* cubic Cd4As2Br3 (Pa-3): AM05 V/N 28.7 Å³/atom; vs expt.: volume 27.95 Å³/atom (150 K, diffraction)
* W5B21 (P63/m): vdW-DF3-opt2 V/N 8.5 Å³/atom
* AlB2-type uranium diboride: BEEF-vdW, with its ensemble's spread E_f -0.61 eV per atom; vs expt.: formation enthalpy -39.3 kcal/mol, or -0.568 eV/atom (298 K)
* alpha-iron tetraphosphide: HSE06 hybrid DFT calculated direct gap E_g^dir 2.10 eV; vs expt.: band gap 0.32 eV (monoclinic, 300 K, thermal gap, twice the resistivity activation energy, resistivity vs temperature)